formula; symmetry; system; method; mean atomic volume [Å3/atom]; experiment
Cu1 Nb1 O3; No. 12; -2% biaxial strain in the (001) plane; PBEsol; 13.3; unstrained Cu1 Nb1 O3 (C2/m): volume 13.54 Å³/atom (diffraction)